Formula	Space group	Case	expt.	Method	Remark	Result
GaAlNAs	P3m1	neutral N vacancy (next to 4 Al), 32-atom cell	-	SCAN	-	density of states within about 0.4 eV of the Fermi level 0.163 states/eV per atom
Co3Si	P63/mmc	(0001) surface, 5.9 Å film	-	PBE	-	work function 4.79 eV
Ga3Te2Se	Cm	sheet, 1 layer	Ga3Te2Se (alloy, C2/m): band gap = 1.78 eV (nanostructure, room-temperature photoluminescence)	r2SCAN+D3(BJ)	-	calculated band gap 1.88 eV
tetragonal AuGaAl	I4̄m2	substitutional In on the Ga site (In_Ga), under +4.5% of biaxial strain in the (001) plane, 1 in 8	-	PET-OMAD-S (machine-learned potential)	-	substitution energy 0.25 eV
orthorhombic ordered W₀.₅Mo₀.₅Te₂	Pmn2₁	isolated sheet, 2 layers	-	r2SCAN+rVV10	-	density of states within about 0.2 eV of the Fermi level 0.148 states/eV per atom
monoclinic Y₂Sc₂InGaN₆	C2	-	-	MACE-MPA-0 (machine-learned potential)	-	shear modulus (Hill average) 68.85 GPa; Young's modulus (Hill average) 176.5 GPa; highest zone-centre vibration of the computed cell 600.9 cm⁻¹; energy of mixing from YScInN3 and YScGaN3 in the Imm2 structure 1.838 meV/atom
CuNi₃Sn₂	-	slab cut parallel to the (001) plane, about 13 Å thick ({001} on the underlying tetragonal axes)	-	PBEsol+SOC	-	work function 4.53 eV
trigonal Pb₃C₂Ge(112̄0) slab	P3m1	4.0 Å film	-	PBE	-	ionization potential 4.64 eV
InSbSe3	-	neutral Se vacancy (next to 3 Sb) in a sheet, 35-atom cell	-	HSE06	doubtful	ionization potential 5.94 eV
CdMnSSe	R3m	(11-20) surface, 3.8 Å film	-	LDA	not the ground state	electron affinity 4.44 eV
rhombohedral Ga₂NP(112̄0) slab	R3m	3.5 Å film	-	PBEsol	-	mean distance to the nearest neighbour 1.961 Å; distance between the film's outermost nuclei 2.666 Å; shortest distance between two atoms 1.846 Å
hexagonal In₂GaAlO₆	P6̄m2	neutral O vacancy defect (Vac_O) (next to 1 Ga and 3 In), 30-atom cell	-	PBEsol	-	mean outward shift of the defect site's first shell of neighbours -0.033 Å; largest shift of a host atom 0.159 Å
hexagonal BaSi₂(112̄0) slab	P6/mmm	4.1 Å film	-	PBEsol	-	density of states within about 0.2 eV of the Fermi level 0.387 states/eV per atom
trigonal AlBP₂(112̄0) slab	P3m1	10.5 Å film	-	PBEsol	-	electron affinity 4.16 eV
rhombohedral Ge₃C	R3m	neutral C-on-Ge antisite defect (C_Ge) (next to 3 C), 28-atom cell, Ge-rich	-	PBEsol	-	formation energy 2.06 eV
CoCuAl	I4mm	(100) surface, 7.2 Å film	-	PBEsol	-	calculated band gap 0.00 eV
monoclinic WMoS₂Te₂	Cm	isolated sheet, 1 layer	-	rev-vdW-DF2	-	electron effective mass 0.51 m_e
Si	P-1	Sn substituting for Si (site 2 of 4), 1 in 32	-	SCAN	doubtful: it includes the strain energy of another functional's geometry	substitution energy 0.45 eV
Pb2HfTiO6	I4/m	-	-	HSEsol	-	calculated band gap 3.27 eV
Mo6IrPt	Pm-3	Ag substituting for Pt, 1 in 4	-	AM05	doubtful: it includes the strain energy of another functional's geometry	substitution energy 1.95 eV
rhombohedral VCrTe₃	R3̄	-	-	PET-OMat-S (machine-learned potential)	-	bulk modulus 48 GPa
cubic MnNiAlSi(110) slab	F4̄3m	8.0 Å film	-	PBE	-	surface energy 1.24 J/m2
Ga4Al2N5P	P3m1	neutral N vacancy (site 5 of 5), 36-atom cell	-	r2SCAN	-	density of states within about 0.4 eV of the Fermi level 0.140 states/eV per atom
rhombohedral LiAuF₆(101̄0) slab	R3̄	4.3 Å film	-	PBE	-	ionization potential 7.41 eV